Computed values

Pd3P (Pnma) by DFT-PBEsol => cell volume per atom 14 A^3/atom [observed: volume = 14.35 Å³/atom (diffraction)]
Cd3InAlO6 (R3m) by Boltzmann equation in r2SCAN => fractional contribution of intermode tunnelling to κph at room temperature from the phonon Boltzmann equation in r2SCAN 3.00 %, κL anisotropy (max/min) at room temperature from the r²SCAN phonon BTE 3.70, worst-direction phonon thermal conductivity kph at room temperature (Boltzmann transport, r2SCAN) 2.39 W/(m·K), mean relative phonon linewidth at room temperature (BTE, r2SCAN) 2.20 %, mean κ_lat at room temperature obtained by solving the phonon Boltzmann equation with r2SCAN force constants 6.69 W/(m·K), average lattice thermal conductivity at room temperature for a grain size of 20 nm (r2SCAN) 3.23 W/(m·K)
AlGe (P6_3/mmc) by DFT-r2SCAN => cell volume per atom 23 A^3/atom
La4MgMo2O12 (R-3) by r2SCAN+U => formation enthalpy -3.1 eV atom⁻¹
MnGa2S4 (I-4) by DFT-r2SCAN => largest atomic magnetic moment 4.20 Bohr magnetons, saturation magnetic polarisation Js 0.00 T, energetic preference for ferromagnetism over the lowest-lying alternative ordering -7 meV per magnetic atom
Rb8SnO6 (P6_3cm) by DFT-HSE06 => calculated minimum direct band gap 2.53 eV
LaIn3S6(1 0 -1) surface (P2_1/m) by r2SCAN+rVV10 => surface energy 0.3 J/m^2
MnFeB2 (Pmc2_1) by DFT-r2SCAN => magnetic moment per atom 1.1 μ_B/atom [observed: MnFeB2 (alloy, Pnma): saturation moment per atom = 0.6816 μB (magnetometry)]